compound; symmetry; case; method; remark; result; experiment
elpasolite Cs2LiLaCl6; Fm-3m; -; RPBE; -; bulk modulus 19 GPa; -
cubic PrPt4In; No. 216; +1.5% biaxial strain in the (001) plane, other dimensions held; PBEsol; -; magnetic moment 0.33 μB/atom; -
3R-copper indium oxide; -; +1% biaxial strain in the (0001) plane; PET-OMat-S+D3(BJ) (machine-learned potential); -; volume 14.1 Å³/atom; unstrained CuInO2 (R-3m): volume = 13.60 Å³/atom (diffraction)
monoclinic Ge2Sc2Te5; No. 8; -; WC; doubtful: it includes the strain energy of another functional's geometry; formation energy -0.70 eV/atom; -
hexagonal iron germanide; -; spins ferromagnetic; PBEsol; -; magnetic moment 0.67 μB/atom; FeGe (B20, P213): saturation moment per atom = 0.5 μB (bulk, field-saturated helimagnet)
NiAs-type CrTe; P63/mmc; -; r²SCAN; -; volume 23.8 Å³/atom; volume = 21.31 Å³/atom (diffraction)
trigonal Sc2YN3; No. 164; -; PBEsol; -; formation energy -1.95 eV/atom; -
monoclinic LiNbO2S; No. 9; -; r²SCAN; doubtful; hole mass (harmonic mean over directions) 0.762 m_e; -
LiMg14Ti; Amm2; -; PBE; -; magnetic moment 0.04 μB/atom; -
3C-SiC; F-43m; +1% uniaxial strain along [001]; MACE-MPA-0 (machine-learned potential); without LO-TO splitting; highest zone-center phonon 742 cm-1; unstrained SiC (3C (zinc blende), F-43m): highest zone-centre phonon = 797.5 cm⁻¹ (292 K, FTIR reflectance)
hexagonal Al3Nb3N8; No. 174; -; PBE; -; formation energy -1.15 eV/atom; -
trigonal W2MoTaN4; No. 156; -1.2% uniaxial strain along [1-100]; PBEsol; -; volume 10.1 Å³/atom; -
monoclinic YInN2; No. 12; -; SevenNet-0 (machine-learned potential); -; volume 14.0 Å³/atom; -
tetragonal GaH2F; No. 123; -; AM05; -; calculated band gap 0.00 eV; -
hexagonal Cu5Ta3; No. 187; -; PBE; -; calculated band gap 0.00 eV; -
tetragonal GaAl2PAs2; No. 119; +3% biaxial strain in the (001) plane; PBE; -; lowest optical phonon at the zone centre (negative if imaginary) 84.69 cm⁻¹; -
trigonal KMgNiO6I; No. 149; +3.6% biaxial strain in the (0001) plane, other dimensions held; mBJ; -; largest spin moment on one atom 1.828 μB; -
tetragonal CoZrP2; No. 129; +3% uniaxial strain along [001]; revPBE; -; density of states within about 0.2 eV of the Fermi level 0.590 states/eV per atom; -
cryolite-type sodium hexafluoroscandate; -; -; r²SCAN; -; volume 12.8 Å³/atom; volume = 13.20 Å³/atom (diffraction)
tetragonal Fe6CoPd5; No. 123; -; LDA; -; "density of states within about 0.4 eV of the Fermi level 0.889 states/eV per atom; spin polarisation near the Fermi level -49.36 %; largest spin moment on one atom 2.812 μB"; -
Ga3NPAs; P3m1; on the lattice of Al3NPAs; PBEsol; -; density of states within about 0.2 eV of the Fermi level 0.086 states/eV per atom; -
SnZrSi2O8; Amm2; at 1.5 GPa; PBEsol; -; electron effective mass 0.35 m_e; -
triclinic Ca4HfN4; No. 2; -1% biaxial strain in the (100) plane; PBEsol; -; "energy relative to the unstrained cell 1.814 meV/atom; mean in-plane stress, positive in tension -1.658 GPa"; -
rhombohedral Na2Li2OTe; No. 166; -; PBEsol; doubtful; hole mass (harmonic mean over directions) 0.462 m_e; -